MgTe6O13 (R-3): calculated and measured properties

Volume: experiment: 14.15 Å³/atom (295 K, diffraction) | calculated: DFT (r2SCAN) 14.39 Å³/atom
Formation energy: experiment: -2526 kJ/mol, or -1.309 eV per atom (formation enthalpy, at 298 K, by acid-solution calorimetry) | calculated: DFT (r2SCAN) -1.278 eV/atom